Computed values

crystal; symmetry; case; theory; remark; result; measured
black arsenic; -; neutral monovacancy (V_As), 24-atom simulation cell, with respect to the elemental phases; r²SCAN; doubtful: it includes the strain energy of another functional's geometry; formation energy 1.35 eV; -
rock-salt CdS; Fm-3m; -; HSE; -; calculated smallest direct gap 3.034 eV; CdS (hexagonal, P63mc): band gap = 2.42 eV
MoWNbSi6; No. 42; neutral Si vacancy (V_Si) (next to 1 Mo, 1 Nb, 5 Si and 3 W), 27-atom simulation cell, with respect to the elemental phases; rSCAN; doubtful: it includes the strain energy of another functional's geometry; formation energy 2.88 eV; -
Ag2Pt3; No. 12; -; GGA-PBEsol; -; elastic Debye temperature 251.5 K; -
ordered Sn0.5Si0.25Ge0.25O2; No. 47; -; GGA-PBEsol; -; "density 6.136 g/cm³; mean distance to the nearest neighbour 1.906 Å; lattice constant a 3.009 Å; lattice constant b 6.415 Å; lattice constant c 6.536 Å; mean distance from Ge to its 6 nearest neighbours 1.961 Å"; -
cubic rubidium hexabromostannate; -; (111) surface, film thickness 19.1 Å; PET-OMAD-S (machine-learned potential); -; surface energy 0.04 J/m²; -
AgCrP2Se6; C2; sheet, 1 layer; GGA-PBE; -; magnetic moment 0.30 μB per atom; -
HInO2; No. 31; (100) surface, film thickness 16.7 Å; PBE+D4; -; ionization energy 6.41 eV; -
In4AgNi; No. 97; (100) surface, film thickness 13.6 Å; GGA-PBE; -; "mean distance to the nearest neighbour 2.734 Å; distance between the film's outermost nuclei 12.55 Å; shortest distance between two atoms 2.622 Å"; -
rutile vanadium dioxide; No. 136; (100) surface, film thickness 6.8 Å; GGA-PBEsol; -; "density of states within about 0.2 eV of the Fermi level 0.422 states/eV per atom; spin polarisation near the Fermi level 81.22 %; largest spin moment on one atom 1.418 μB"; -
ZnO (zinc oxide); -; -; GGA-PBE; -; volume 12.4 Å³ per atom; volume = 11.90 Å³/atom (298 K, diffraction)
AgF2 (silver(II) fluoride); No. 14; 2D sheet, 2-layer-thick film; PBE+D3(BJ); -; electron affinity 7.04 eV; -
tetragonal lanthanum niobate; -; (001) surface, film thickness 11.7 Å; GGA-PBE; -; calculated smallest direct gap 4.013 eV; LaNbO4 (C2/c): optical gap = 4.35 eV (from a fit that allows for excitons, at an unstated temperature, by diffuse reflectance, on a powder)
TaTiC2; No. 166; B on the C site (B_C), 1/14 substitution; GGA-PBEsol; -; "lattice constant a 3.102 Å; lattice constant c 15.13 Å; mean distance from the doped site to its 6 nearest neighbours 2.219 Å; change in volume per atom 0.659 %"; -
Nb2Y5LaO14; No. 12; -; MACE-MPA-0 (machine-learned potential); -; "shear modulus (Hill average) 69.59 GPa; Young's modulus (Hill average) 177.7 GPa; highest zone-centre vibration of the computed cell 841.8 cm⁻¹; Poisson's ratio (Hill average) 0.277; longitudinal speed of sound in a polycrystal 6.440 km/s; transverse speed of sound in a polycrystal 3.576 km/s"; -
Sb2Se3 (antimony selenide); No. 62; 2D sheet, 1-layer; r2SCAN+D4; -; ionization energy 5.34 eV; Sb2Se3 (orthorhombic, Pbnm setting, Pnma): ionisation energy = 5.13 eV ((100) face, XPS valence band edge and secondary electron cut-off)